Calculated properties

Q: What does rev-vdW-DF2 give for Sc2CH2 in I-4m2?
A: The hole eff. mass (directional harmonic avg.) is 0.609 m_0.

Q: What does HSE06@PBE give for periclase (MgO) (-1.5% biaxial strain in the (111) plane)?
A: The calculated minimum direct band gap is 6.727 eV.
As measured, unstrained MgO (Fm-3m) has a band gap of 7.8 eV.

Task: estimate the PBE+D3(BJ) result for Ag₄FCl₃ in P4/mmm (+1% biaxial strain in the (110) plane, other dimensions held).
Answer: electron band mass 0.29 m_0

Q: What does MACE-MPA-0 (machine-learned potential) give for Ga₄P₂AsSb in R3m (on the lattice of In4P2AsSb) (remark: without LO-TO splitting)?
A: The maximum zone-center phonon frequency (no LO-TO splitting) is 271 cm^-1.

Q: What does r²SCAN give for Sr₂LaCo₃O₇ in P2?
A: The maximum local spin moment is 2.470 μ_B.

Q: What does r²SCAN give for Ni₄N in Pm3̄m?
A: The total magnetic moment per atom is 0.39 μB/atom.

Q: What does GGA-PBEsol give for WS₃ in P6/mmm (at 4 GPa)?
A: The average volume per atom is 26.0 A^3/atom.

Task: estimate the PBE+U result for HoGdPt₂Ge₄ in C2/m.
Answer: a-axis lattice constant 17.02 angstrom, unit cell dimension b 8.817 angstrom, c 4.369 angstrom and cell angle beta (conventional cell) 104.9 deg

Q: What does GGA-PBE give for 3C-SiC in F-43m (+1% uniaxial strain along [001])?
A: The average volume per atom is 10.6 A^3/atom.
Measurements on unstrained SiC (F-43m) find a volume of 10.35 Å³/atom (diffraction).

Task: estimate the HSE06@PBE result for In3GaO6 in R3 (-1.5% biaxial strain in the (0001) plane).
Answer: calculated band gap 3.11 eV

Q: What does GGA-PBEsol give for anatase TiO2 in I41/amd (+1% biaxial strain in the (001) plane)?
A: The calculated band gap is 2.01 eV.
When unstrained TiO2 (anatase, I41/amd) is measured, the band gap is 3.2 eV (bulk value).

Task: estimate the rigid-ion Morse (force field) result for Ba2ZrSnO6 in Fm-3m (remark: without LO-TO splitting).
Answer: maximum zone-center phonon frequency (no LO-TO splitting) 875 cm^-1

Q: What does MACE-MPA-0 (machine-learned potential) give for HfZr₂NbO₈ in P4̄m2?
A: The formation energy is -3.29 eV per atom.

Q: What does MACE-MPA-0 (machine-learned potential) give for As₂O₅ in Fdd2 (+2.4% biaxial strain in the (100) plane)?
A: The average volume per atom is 17.3 A^3/atom.
When unstrained As2O5 (P212121) is measured, the volume is 12.07 Å³/atom (diffraction).

Q: What does PBE+D3(BJ)+U give for MgCdZn₂S₄ in P3m1 (+0.75% uniaxial strain along [11-20])?
A: The calculated band gap is 1.88 eV.

Q: What does WC give for a two-dimensional structure of ZrSSe (-1.5% biaxial strain in its plane)?
A: The electron band mass is 0.35 m_0.